First-principles data

MgGa2 (R32) / LDA / mean atomic volume 18 Å^3/atom; vs lab value: MgGa2 (P63/mmc): volume = 19.01 Å³/atom (diffraction)
GeB2Se4 (I422) / PBEsol / mean atomic volume 19 Å^3/atom
Cu2ZnGeTe4 (I-4) / r2SCAN / mean atomic volume 27 Å^3/atom
PoAl2S4 (I4/m) / r2SCAN / mean atomic volume 25 Å^3/atom
TaMnIrAl (F-43m) / optPBE-vdW / mean atomic volume 14 Å^3/atom
Ba2Bi3 (Immm) / HSE06 / mean atomic volume 39 Å^3/atom; vs lab value: volume = 38.43 Å³/atom (293 K, diffraction)
MgZnO2 (C2/m) / r2SCAN / mean atomic volume 10 Å^3/atom
Na2YSbTe4 (P2/m) / r2SCAN / mean atomic volume 32 Å^3/atom